Simulation summary

Task: estimate the PET-OMat-S (machine-learned potential) result for Fe2PtNi5 (Pmm2) (+1% uniaxial strain along [001]).
Answer: volume 12 Å³/atom

Q: What does DFT (PBE) give for Ba$_7$CaSn$_8$O$_{24}$ (Pm$\bar{3}$m)?
A: The volume is 14 Å³/atom.

Q: What does SevenNet-l3i5 (machine-learned potential) give for In$_2$Al$_2$AsSb$_3$ (Pmm2)?
A: The shear modulus (Hill average) is 17.25 GPa, the Young's modulus (Hill average) is 45.86 GPa, the Poisson's ratio (Hill average) is 0.329, the Vickers hardness (empirical estimate) is 2.605 GPa, the longitudinal speed of sound in a polycrystal is 3.760 km/s and the transverse speed of sound in a polycrystal is 1.898 km/s.

Task: estimate the vdW-DF-cx result for CuPt-ordered InGaAs2 (R3m).
Answer: volume 26 Å³/atom

Task: estimate the DFT (PBE) result for SnSi$_5$C$_4$Ge$_2$ (P3m1) (ε_[1$\bar{1}$00] = +2.4%, uniaxial).
Answer: volume 15 Å³/atom

Q: What does DFT (PBE) give for LaMnSi$_3$ (P6$_3$/mmc)?
A: The lattice constant a is 5.950 Å and the lattice constant c is 5.563 Å.

Task: estimate the DFT (PBEsol) result for a freestanding sheet of WSe$_2$ (tungsten(IV) selenide) (+1% in-plane biaxial strain).
Answer: hole mass (harmonic mean over directions) 0.431 m_e, energy relative to the unstrained cell 2.816 meV/atom and mean in-plane stress, positive in tension 1.474 N/m

Task: estimate the rev-vdW-DF2 result for V$_2$WMoTe$_8$ (Pmm2) ((010) biaxial strain, ε = +0.75%).
Answer: calculated band gap 0.0 eV

Task: estimate the MACE-MPA-0 (machine-learned potential) result for CeOSe (F$\bar{4}$3m).
Answer: volume 21 Å³/atom

Q: What does DFT (PBE) give for Co$_4$InP (P$\bar{6}$m2)?
A: The volume is 12 Å³/atom.

Q: What does DFT (r2SCAN) give for LaZrNO$_2$ (Pmma)?
A: The mean electron mass is 0.56 m_e.

Task: estimate the MACE-MPA-0 (machine-learned potential) result for spinel cadmium indium oxide (Fd$\bar{3}$m).
Answer: volume 14 Å³/atom
When it is measured, the volume is 13.75 Å³/atom (diffraction).

Q: What does DFT (PBEsol) give for SrC2N2S2 (C2/c) (-1.6% uniaxial strain along [010])?
A: The longest distance from C to its first shell of neighbours is 1.188 Å and the mean transverse strain is 0.676 %.

Q: What does DFT (LDA) give for PbGeP2 (P3m1)?
A: The calculated band gap is 0.0 eV.

Q: What does PBE+U give for Ni$_2$ZrO$_4$ (C2/c)?
A: The lattice constant a is 10.61 Å, the lattice constant b is 6.147 Å, the lattice constant c is 10.88 Å and the β of the conventional cell is 110.5 °.

Q: What does DFT (PBE) give for NiPdGe (P$\bar{6}$2m)?
A: The energy of formation is -0.4 eV/atom.